compound & space group & functional & result & measured \\
\hline
Mn5Si3O12 & Ia-3d & r2SCANh & magnetization M 1.15 Bohr magnetons per atom & - \\
rhombohedral NiCO$_3$ & R$\bar{3}$c & revPBE & formation energy per atom -0.98 eV per atom & formation enthalpy -1.41 eV/atom (298 K) \\
matlockite-type LaOCl & - & optB86b-vdW & formation energy per atom -3.41 eV per atom & formation enthalpy -243.9 kcal/mol (298 K) \\
RuGa2 & Fddd & r2SCANh & unit-cell parameter a 4.709 angstrom; b 8.156 angstrom; c lattice constant 8.663 angstrom & a = 8.19, c = 8.712 Å (orthorhombic TiSi2 type, ceramic, powder XRD, on the paper's own axes) \\
orthorhombic MgFe$_2$O$_4$ & Imma & HSE & Fe spin magnetic moment m$_s$ 3.98 Bohr magnetons & MgFe2O4 (spinel, Fd-3m): ordered moment 3.89 μB (for Fe, Fe3+ on tetrahedral A site, 14 mol% Mg on A sites, neutron diffraction) \\
LiMgVO4 & Cmcm & r²SCAN & volume 10.7 Å³ per atom & volume 10.80 Å³/atom (293 K, diffraction) \\
cubic spinel CdIn$_2$O$_4$ & - & SCAN & formation energy per atom -1.68 eV per atom & - \\
B20 MnSi & P213 & BEEF-vdW & calculated bandgap 0.00 eV & band gap 0 eV (a metal, no gap) \\